Calculated properties

According to revPBE, monoclinic SiO₂ (silica) (space group C2, no. 5) has a CBM effective mass of 1.62 m0. In the lab, SiO2 (amorphous) shows an electron mass of 0.5 m_e (film, tunnelling effective mass, thermally grown thin oxide, Fowler-Nordheim tunnelling).
At the r²SCAN level, trigonal As1 Ga3 In1 Sb3 (space group P3m1, no. 156) shows a calculated band-gap energy of 0.0 eV.
According to GGA-PBE, Y2ZnO4 (space group R3m) has a density ρ of 4.939 g cm⁻³, a ⟨dNN⟩ of 2.120 Å, a unit-cell parameter a of 3.658 Å, a cell parameter along the c axis of 26.74 Å and a mean first-shell distance at the Y site of 2.264 Å.
At the HSE06@PBE level, rhombohedral Al5 In1 N6 (space group R3, no. 146) shows a calculated band-gap energy of 4.0 eV.
At the PET-OMAD-S (machine-learned potential) level, monoclinic Hf5 Pt3 Si8 (space group Pm, no. 6) shows a lowest zone-centre optic mode frequency (negative when imaginary) of 37.15 cm⁻¹.
At the HSE03 level, tetragonal As1 P1 Sr1 Zn2 (space group P4mm, no. 99) shows a calculated band-gap energy of 0.8 eV.
According to GLLB-SC, a freestanding sheet of Mo1 S6 W2 has a calculated direct gap Eg,dir of 2.506 eV.
At the LDA level, trigonal Ge1 Si1 Sn2 (space group P3m1, no. 156) (+1.5% biaxial strain parallel to (0001), zero out-of-plane strain) (remark: without LO-TO splitting) shows an ω_max(Γ) of 340 cm⁻¹.
According to PET-OMat-S (machine-learned potential), tetragonal YNi₂B₂C (yttrium nickel borocarbide) (space group I4/mmm, no. 139) (+2% isotropic strain within the (001) plane) has an atomic volume of 11 Å³/atom.
At the PET-OMat-S (machine-learned potential) level, cubic Cd1 Li1 Mg1 Pd1 (space group F4̄3m, no. 216) shows a formation energy of -0.5 eV per atom.
According to GGA-PBE, SrHg2Si2 (space group I4/mmm) has an average DOS within approximately ±0.2 eV of the Fermi level of 0.206 states/eV per atom.
According to MS2, trigonal TiO₂ (titanium dioxide) (space group P3₂21, no. 154) has a calculated direct gap Eg,dir of 3.856 eV. Experimentally, TiO2 (anatase, I41/amd) has a smallest direct gap of 3.5 eV.
At the GGA-PBEsol level, trigonal Ga1 In1 Sb2 (space group P3m1, no. 156) shows a formation energy of -0.1 eV per atom.
At the GGA-PBE level, monoclinic C1 Ge3 (space group Cm, no. 8) shows a C-site bond length averaged over the 4 nearest neighbours of 2.022 Å.
At the GGA-PBEsol level, a freestanding sheet of As2 Ge3 P4 Si3 (both in-plane lattice constants changed by +1%) (remark: doubtful) shows a VBM depth below vacuum of 5.6 eV.
At the PBE+D3(BJ) level, 1T-hafnium disulfide (space group P3̄m1, no. 164) (+1.5% isotropic strain within the (0001) plane) (remark: without LO-TO splitting) shows an ω_max(Γ) of 326 cm⁻¹. In the lab, unstrained HfS2 (P-3m1) shows a highest zone-centre phonon of 338 cm⁻¹ (Raman at room temperature).
According to optB88-vdW, orthorhombic Al1 B2 N3 (space group Fmm2, no. 42) (remark: doubtful) has a reciprocal of the direction-averaged inverse hole effective mass of 1.129 m0.
According to PET-OMAD-S (machine-learned potential), hexagonal La1 Ru3 Sb1 Si1 (space group P6̄m2, no. 187) (+1.6% strain applied along the [11̄00] axis) has an E(ε) − E(0) of 2.164 meV/atom and a uniaxial stress σ (positive in tension) of 2.269 GPa.
At the MACE-MPA-0+D3(BJ) (machine-learned potential) level, trigonal Cd2 Mg1 O4 Zn1 (space group P3m1, no. 156) (-1.5% isotropic strain within the (0001) plane) shows an E(ε) − E(0) of 2.732 meV/atom and a direction-averaged in-plane stress σip (positive for tension) of -2.099 GPa.
At the r²SCAN level, tetragonal Fe1 O6 Sr2 Ta1 (space group P4/mmm, no. 123) (-0.8% strain applied along the [100] axis) shows an average DOS within approximately ±0.2 eV of the Fermi level of 0.146 states/eV per atom, a DOS spin polarization near EF of -68.05 %, a maximum local spin moment of 4.003 μB, an E(ε) − E(0) of 0.892 meV/atom and a uniaxial stress σ (positive in tension) of -2.667 GPa.
According to GGA-PBE, NaCl-type lanthanum monosulfide has an average DOS within approximately ±0.2 eV of the Fermi level of 0.578 states/eV per atom, a mean carrier speed at the Fermi energy of 6.905 10⁵ m/s, a Voigt–Reuss–Hill shear modulus of 40.13 GPa, a polycrystalline Young's modulus (Hill) of 103.3 GPa, a second-order elastic constant C11 of 193.0 GPa and a second-order elastic constant C12 of 24.95 GPa.
At the GLLB-SC level, trigonal B1 N2 Sb1 (space group P3̄m1, no. 164) (remark: doubtful) shows a CBM effective mass of 0.64 m0.
At the LDA level, a sheet of PbPSe3 shows an electron affinity χ of 4.4 eV.
According to GGA-PBE, fcc palladium has an average DOS within approximately ±0.2 eV of the Fermi level of 2.261 states/eV per atom and a mean carrier speed at the Fermi energy of 2.810 10⁵ m/s.
At the PET-OMAD-S (machine-learned potential) level, tetragonal Al2 Ga1 N4 Y1 (space group I4/mmm, no. 139) shows a formation energy of -0.9 eV per atom.
According to GGA-PBE, orthorhombic Hf3 N8 Si3 (space group Imm2, no. 44) has an atomic volume of 12 Å³/atom.
According to GGA-PBEsol, wurtzite AlP (space group P63mc) (at 1.5 GPa) has an atomic volume of 20 Å³/atom.
According to GGA-PBEsol, rhombohedral Ag1 Mn1 (space group R3̄m, no. 166) (remark: not the ground state) has an average DOS within approximately ±0.2 eV of the Fermi level of 0.807 states/eV per atom, a mean carrier speed at the Fermi energy of 3.915 10⁵ m/s, a DOS spin polarization near EF of -54.81 % and a maximum local spin moment of 3.469 μB.
According to GGA-PBE, zinc-blende ZnO has a density ρ of 5.486 g cm⁻³, a ⟨dNN⟩ of 2.000 Å, a unit-cell parameter a of 4.619 Å and a Zn-site bond length averaged over the 4 nearest neighbours of 2.000 Å. Measurements on it find a = 4.47 Å (zinc-blende). Measurements on ZnO (zincite, P63mc) find a density of 5.68 g/cm³ (from specific gravity).
At the GFN1-xTB (tight binding) level, monoclinic Si (silicon) (space group C2/m, no. 12) (+1.6% biaxial strain parallel to (001), zero out-of-plane strain) shows a calculated band-gap energy of 0.4 eV. In experiments on unstrained Si (cubic, Fd-3m), the band gap is 1.12 eV (298 K).
At the PET-MAD-S 1.6 (machine-learned potential) level, hexagonal SrGa₂ (strontium digallide) (space group P6/mmm, no. 191) (-4.5% strain applied along the [11̄00] axis) shows a lowest zone-centre optic mode frequency (negative when imaginary) of 91.13 cm⁻¹.
According to GGA-PBEsol, CSi3 (space group P-4m2) has a formation energy of 0.2 eV per atom.